## Ca4BiAs in I4mm
r2SCAN results
remark: without LO-TO splitting
highest-frequency Γ mode without LO–TO splitting: 233 cm-1

## CuSe, sheet
LDA results
remark: without LO-TO splitting
highest-frequency Γ mode without LO–TO splitting: 237 cm-1

## Zn2PdAl in F-43m
PET-MAD-S 1.6 (machine-learned potential) results
remark: without LO-TO splitting
highest-frequency Γ mode without LO–TO splitting: 246 cm-1

## ordered Si0.5Ge0.5 in Pm, -1% uniaxial strain along [001]
MACE-MPA-0 (machine-learned potential) results
remark: without LO-TO splitting
highest-frequency Γ mode without LO–TO splitting: 407 cm-1
experimental value: Si0.5Ge0.5 (diamond-type random alloy, Fd-3m): highest zone-centre phonon 490 cm⁻¹ (film, 300 K, Raman scattering)